Computed values

Q: What does r2SCAN give for orthorhombic NbSrO3 (space group Cmcm)?
A: The cell volume per atom is 13.6 Å3/atom.
Experiment gives NbSrO3 (Pnma) a volume of 13.07 Å³/atom (diffraction).

Task: estimate the HSE06 result for trigonal Be2CaAs2 (space group P-3m1).
Answer: calculated energy gap 1.25 eV

Q: What does r²SCAN+rVV10 give for NbMoSe (space group P4/nmm)?
A: The cell volume per atom is 18.4 Å3/atom.

Q: What does r²SCAN+rVV10 give for orthorhombic ordered MgTe0.75S0.25 (space group Pmm2)?
A: The total magnetic moment per atom is 0.00 μB per atom.

Task: estimate the PBE0 result for tetragonal Na8GdGa5Ge6O24B2H8 (space group P-4) (remark: the magnetic order is undecided).
Answer: total magnetic moment per atom 0.13 μB per atom

Q: What does r2SCAN give for cubic CoSc4Sb4 (space group P-43m)?
A: The formation energy from the elements is -0.93 eV per atom.

Task: estimate the r2SCAN result for rhombohedral CoFe6Mn (11-20) (space group R-3m).
Answer: specific surface energy 2.40 J/m²

Task: estimate the r²SCAN0 result for triclinic Zr7AuSr16O32 (space group P-1).
Answer: calculated energy gap 2.21 eV